Simulation summary

compound  symmetry  case  expt.  theory  remark  result
GaAl2BP4  R3m  +1.2% biaxial strain in the (0001) plane  -  r2SCAN  without LO-TO splitting  maximum zone-center phonon frequency (no LO-TO splitting) 725 1/cm
Cl<sub>8</sub>InK<sub>2</sub>Tl  I-4, no. 82  at 3 GPa  -  PBEsol  -  static relative permittivity 9.6
C54 Ge<sub>2</sub>Ti  -  -0.5% uniaxial strain along [001]  unstrained Ge2Ti (Fddd): band gap = 0 eV (metallic, no gap)  HSE06  -  theoretical E<sub>g</sub> 0.00 eV
Sc3Ir2Ga  P4/mmm  -  -  PET-OMAD-S (machine-learned potential)  without LO-TO splitting  maximum zone-center phonon frequency (no LO-TO splitting) 298 1/cm
GeLaZr  Fmmm, no. 69  -  -  HSE06  -  DOS within ~0.4 eV of E<sub>F</sub> 1.056 states/eV per atom
Be<sub>4</sub>CsP<sub>3</sub>  P4/mmm, no. 123  -  -  MACE-MPA-0 (machine-learned potential)  -  Voigt–Reuss–Hill shear modulus 37.89 GPa; Hill-averaged Young's modulus 93.57 GPa; elastic modulus C<sub>11</sub> 147.5 GPa; elastic modulus C<sub>12</sub> 16.50 GPa; elastic modulus C<sub>13</sub> 34.85 GPa; elastic modulus C<sub>33</sub> 76.93 GPa
FLuSe  Cmcm, no. 63  -  -  DD-PBE0  -  theoretical E<sub>g</sub> 3.87 eV
Ca<sub>2</sub>Ge<sub>3</sub>O<sub>8</sub>  C2/m, no. 12  -  -  rigid-ion Morse (force field)  without LO-TO splitting  maximum zone-center phonon frequency (no LO-TO splitting) 877 1/cm
B1 CdS  -  +0.5% biaxial strain in the (110) plane  unstrained CdS (F-43m): volume = 24.81 Å³/atom (diffraction)  LDA  -  V/N 19.6 A^3/atom
Ti3Cu2  I4/mmm  -  -  HSEsol  -  theoretical E<sub>g</sub> 0.00 eV
Hg3SSe2  P3m1  -2.4% uniaxial strain along [11-20], other dimensions held  -  LDA  -  theoretical E<sub>g</sub> 0.00 eV
CdCs<sub>2</sub>S<sub>2</sub>  Ibam, no. 72  -0.8% biaxial strain in the (010) plane  -  r2SCAN50  -  theoretical E<sub>g</sub> 5.78 eV
HfO<sub>8</sub>Si<sub>2</sub>Ti  I-4m2, no. 119  -  -  PBEsol+DMFT  -  maximum long-time d-shell magnetic moment in the paramagnetic phase 0.000 Bohr magnetons; maximum equal-time d-shell moment 1.149 Bohr magnetons
CuP<sub>3</sub>Si<sub>2</sub>  Imm2, no. 44  -1% biaxial strain in the (100) plane  -  PET-OMAD-S (machine-learned potential)  -  mean κ<sub>lat</sub> (T = 300 K) 22.71 W/m·K; lattice thermal conductivity (κ<sub>xx</sub> + κ<sub>yy</sub> + κ<sub>zz</sub>)/3 at 300 K with one isotope per element 23.06 W/m·K
LiZrPtGa  F-43m  -  -  PBEsol  -  V/N 15.4 A^3/atom
C<sub>2</sub>TaVW<sub>2</sub>  Cm, no. 8  -  -  AM05  -  V/N 12.2 A^3/atom